crystal	space group	functional	remark	result	experiment
AgNiO$_2$	R-3m, rhombohedral	r2SCAN+U	-	max. atomic moment 1.52 Bohr magnetons; magnetisation μ$_{0M}$ 0.25 T; magnitude of the spin polarisation of the Fermi-level density of states 100 %; energy of the lowest non-ferromagnetic order relative to the ferromagnetic state 33 meV per magnetic atom	AgNiO2 (2H delafossite, charge-ordered tripled cell, P6322): ordered moment = 1.552 μB (for Ni, 4 K, neutron powder diffraction)
LiTi$_2$Se$_3$	R-3m, rhombohedral	DFT-r2SCAN	-	max. atomic moment 1.04 Bohr magnetons; magnetisation μ$_{0M}$ 0.00 T; magnitude of the spin polarisation of the Fermi-level density of states 0.0 %; energy of the lowest non-ferromagnetic order relative to the ferromagnetic state -36 meV per magnetic atom	-
GaMoF$_4$	I4$_1$md, tetragonal	r2SCAN+U	-	max. atomic moment 1.67 Bohr magnetons; magnetisation μ$_{0M}$ 0.00 T; energy of the lowest non-ferromagnetic order relative to the ferromagnetic state -25 meV per magnetic atom	-
CsMnSb2	I4/mmm	DFT-PBE	-	max. atomic moment 3.61 Bohr magnetons; magnetisation μ$_{0M}$ 0.00 T; magnitude of the spin polarisation of the Fermi-level density of states 0.0 %; energy of the lowest non-ferromagnetic order relative to the ferromagnetic state -248 meV per magnetic atom	-
Mn$_8$Al$_9$Si$_7$	P4mm, tetragonal	DFT-r2SCAN	the magnetic order is undecided	max. atomic moment 0.26 Bohr magnetons; magnetisation μ$_{0M}$ 0.04 T; magnitude of the spin polarisation of the Fermi-level density of states 87 %; energy of the lowest non-ferromagnetic order relative to the ferromagnetic state 0.0 meV per magnetic atom	-
Y$_4$MnFe$_3$O$_{12}$	P2$_1$/c, monoclinic	DFT-r2SCAN	-	max. atomic moment 3.80 Bohr magnetons; magnetisation μ$_{0M}$ 0.21 T; energy of the lowest non-ferromagnetic order relative to the ferromagnetic state -190 meV per magnetic atom	-
Tl$_2$MnPdF$_6$	P4/mmm, tetragonal	r2SCAN+U	-	max. atomic moment 4.13 Bohr magnetons; magnetisation μ$_{0M}$ 0.00 T; energy of the lowest non-ferromagnetic order relative to the ferromagnetic state -200 meV per magnetic atom	-
Y3FeO6	Amm2	DFT-r2SCAN	-	max. atomic moment 3.63 Bohr magnetons; magnetisation μ$_{0M}$ 0.00 T; energy of the lowest non-ferromagnetic order relative to the ferromagnetic state -110 meV per magnetic atom	-